First-principles data

* Ag1 Au1 In1 Y1, slab model of the (110) surface, ~10 Å thick, outermost Ag replaced by Cu: hybrid DFT (HSE06) calculated VBM–CBM gap 0.00 eV
* hexagonal Sr1 Te1(10-10) slab (P63/mmc), slab thickness = 4.0 Å: HISS+SOC calculated VBM–CBM gap 2.60 eV [observed: bulk Sr1 Te1 (Fm-3m): smallest direct gap = 3.6 eV (optical spectroscopy)]
* orthorhombic Au1 Cu3 In1(0 0 1) slab (Imma), slab thickness = 6.4 Å: hybrid DFT (HSE06) calculated VBM–CBM gap 0.00 eV
* rhombohedral As2 In5 N2 Sb1(11-20) slab (R3m), slab thickness = 8.0 Å: hybrid DFT (HSE06) calculated VBM–CBM gap 0.46 eV
* monoclinic In3 Pd7(1 1 0) slab (C2/m), slab thickness = 7.8 Å: DFT (r2SCAN) calculated VBM–CBM gap 0.00 eV
* orthorhombic Ge2 Ni2 Sr1 (Fmmm): HSEsol calculated VBM–CBM gap 0.00 eV [observed: Ge2 Ni2 Sr1 (ThCr2Si2 type, I4/mmm): band gap = 0 eV (a metal, no gap)]
* monoclinic Cu6 Pd1 Pt5(0 0 1) slab (P2/m), slab thickness = 19.5 Å: HSE12s calculated VBM–CBM gap 0.00 eV
* triclinic ordered MoSe1.5S0.5 (P-1): r2SCAN+SOC calculated VBM–CBM gap 0.00 eV
* tetragonal As1 Cs1 K2 O4(1 0 0) slab (I-42m), slab thickness = 9.6 Å: hybrid DFT (HSE06) calculated VBM–CBM gap 4.34 eV
* tetragonal Ag1 Pd1 Sr2 (P4/mmm): hybrid DFT (HSE06) calculated VBM–CBM gap 0.00 eV
* Mo2S3Se (Pmc21), sheet, 4 layers: N12-SX calculated VBM–CBM gap 0.76 eV [observed: Mo2S3Se (alloy, P63/mmc): optical gap = 1.79 eV (1 layer, photoluminescence)]
* tetragonal Ag1 B1 Se2(1 1 0) slab (I-42d), slab thickness = 6.0 Å: hybrid DFT (HSE06) calculated VBM–CBM gap 2.53 eV
* monoclinic As1 Au1 O3(1 0 0) slab (C2/m), slab thickness = 9.7 Å: r2SCAN+rVV10 (remark: doubtful: the gap is so narrow that the bands may be crossed or inverted) calculated VBM–CBM gap 0.04 eV
* triclinic Pt1 Se4 Te1 (P-1): B1WC (remark: doubtful) calculated VBM–CBM gap 0.65 eV
* monoclinic Cd1 Hg1 Sb8 Sn4 Zn2 (C2): hybrid DFT (HSE06) calculated VBM–CBM gap 0.00 eV
* Au4In (I4/m), (100) surface, 13.2 Å film: TM calculated VBM–CBM gap 0.00 eV
* hexagonal Ca1 Ni1 Si2(11-20) slab (P63/mmc), slab thickness = 3.8 Å: hybrid DFT (HSE06) calculated VBM–CBM gap 0.00 eV
* tetragonal ordered GeTe0.5Se0.5 (P4/mmm): LDA (VWN) calculated VBM–CBM gap 0.00 eV
* orthorhombic Al1 Hf1 N1 Ti2(1 1 0) slab (Cmcm), slab thickness = 8.9 Å: hybrid DFT (HSE06) calculated VBM–CBM gap 0.00 eV
* trigonal C3 Si1 Ti1 W1(11-20) slab (P3m1), slab thickness = 7.9 Å: hybrid DFT (HSE06) calculated VBM–CBM gap 0.00 eV
* orthorhombic Ge4 Mo1 Ti1 (F222): HSEsol calculated VBM–CBM gap 0.00 eV
* orthorhombic Ag1 Pd6 Zn2 (Fmmm): hybrid DFT (HSE06) calculated VBM–CBM gap 0.00 eV
* cubic Ag1 Au1 Pd1 Sn1(1 1 0) slab (F-43m), slab thickness = 18.4 Å: DFT (r2SCAN) calculated VBM–CBM gap 0.00 eV
* orthorhombic B1 Ga3 P4 (Amm2): evGW0@PBEsol calculated VBM–CBM gap 1.56 eV
* orthorhombic Bi2 O1 Sr3 (Cmcm): HISS calculated VBM–CBM gap 0.00 eV
* rhombohedral O3 Si1 Sr1 (R-3m): optB86b-vdW calculated VBM–CBM gap 4.65 eV
* tetragonal As1 Ba1 Ga1 Rh2(1 0 0) slab (I4mm), slab thickness = 6.3 Å: HISS calculated VBM–CBM gap 0.00 eV
* PtPdZn4 (C2/m), (100) surface, 4.1 Å film: DFT (PBEsol) calculated VBM–CBM gap 0.00 eV
* tetragonal Co2 Nb3 W1 (P4/mmm): optB88-vdW calculated VBM–CBM gap 0.00 eV
* MgCuP (P4/nmm): hybrid DFT (HSE06) calculated VBM–CBM gap 0.66 eV
* Sc8C2Bi3Pb (Amm2): hybrid DFT (HSE06) calculated VBM–CBM gap 0.00 eV
* SrScAgSeTe2 (Cmcm), (110) surface, 8.1 Å film: r2SCAN+D3(BJ)-ATM calculated VBM–CBM gap 1.47 eV